Simulation summary

| Crystal | Space group | Functional | Result | experimental value |
|---|---|---|---|---|
| MoN | Pm-3m | r2SCAN | ΔHf -0.44 eV/atom | MoN (phase not stated): formation enthalpy -0.369 eV/atom |
| NaSbS2 | P2_1/c | HSE06 | computed Eg (direct) 1.94 eV | NaSbS2 (alloy, Fm-3m): smallest direct gap 2.0 eV (film, optical absorption) |
| KB5C | Ima2 | PBE | mass density 2.47 g/cm3; decomposition energy ΔEd (compound minus competing phases) 23 meV/atom; cohesion energy 5.82 eV/atom | - |
| Nb2Co3Sn2 | P-4m2 | r2SCAN | largest site-resolved magnetic moment 1.54 μB; μ0M 0.31 T; absolute DOS spin polarization at EF 94 %; E(lowest non-FM order) − E(FM) 21 meV per magnetic atom | - |
| cubic NaClO3 | - | the Bethe-Salpeter equation (on r2SCAN's bands) | BSE-calculated electron–hole binding energy of the lowest-lying spin-singlet exciton 3.252 eV; energy separation from S1 to the first bright excitonic state 0.000 meV; total oscillator strength density of the lowest-lying bright exciton 0.17 per nm³; oscillator strength f of the lowest-energy bright exciton, maximized over light polarization 0.2 per nm³; exciton singlet–triplet splitting 1023.1 meV | - |
| Tl2Ba2Ca2Cu3O10 | I4/mmm | r2SCAN | ΔHf -1.77 eV/atom | - |
| KAgNi2F6 | Fm-3m | r2SCAN+U | mass density 5.00 g/cm3; decomposition energy ΔEd (compound minus competing phases) 15 meV/atom | - |
| PtCuBe2 | Cmme | r2SCAN | volume 10.7 A^3/atom | - |